DFT results

With HSE, we obtain for the (100) Ba2S2Se2Ta surface in I4/mmm (4.8 Å film) a computed band gap of 0.00 eV.
Calculations on Hf2CoN2 in I4/mmm with HSE yield a computed band gap of 0.00 eV.
Calculations on the (100) surface of Y2ScAu in Imm2 (10.7 Å film) with r²SCAN yield a computed band gap of 0.00 eV.
With r²SCAN, we obtain for the (010) GaPSr surface in Pnma (9.1 Å film) a computed band gap of 0.00 eV.
Calculations on Ga4S3Se5Zn2 in Pm with DFT-LDA yield a computed band gap of 0.00 eV.
With HSE, we obtain for Cu2GaY2 in Immm a computed band gap of 0.00 eV.
With r2SCAN+D3(BJ), we obtain for a 2D slab of tetragonal OSn (3 layers) a computed band gap of 0.63 eV. In the lab, OSn (P4/nmm) shows an optical gap of 4.2 eV (nanostructure, 1 layer, electron energy-loss onset).
With HSE, we obtain for Ti4Ta3MoC6 in P1 a computed band gap of 0.00 eV.
With HSE06+D3(BJ), we obtain for a 2D slab of Mn2NbS6 in C2/m (1 layer) a computed band gap of 0.00 eV.
With r2SCAN+rVV10, we obtain for YTiGe in I4/mmm a computed band gap of 0.00 eV.
With r²SCAN, we obtain for the (010) K2PdS2 surface in Cmc21 (11.5 Å film) a computed band gap of 0.41 eV.
With HSE, we obtain for the (101) surface of VMo4Si3 in I4/mcm (6.4 Å film) a computed band gap of 0.00 eV.
Calculations on Ru3CuAl8 in Immm with BEEF-vdW yield a computed band gap of 0.00 eV.
Calculations on Ta2RuNiSn2 in I-42d with optB88-vdW yield a computed band gap of 0.32 eV.
Calculations on the (100) Pt5Sn surface in C2/m (16.7 Å film) with r²SCAN yield a computed band gap of 0.00 eV.
With EV93, we obtain for the (100) AuPt surface in Cmmm (6.9 Å film) a computed band gap of 0.00 eV. When bulk Au0.5Pt0.5 (alloy) is measured, the band gap is 0 eV (metallic, no gap).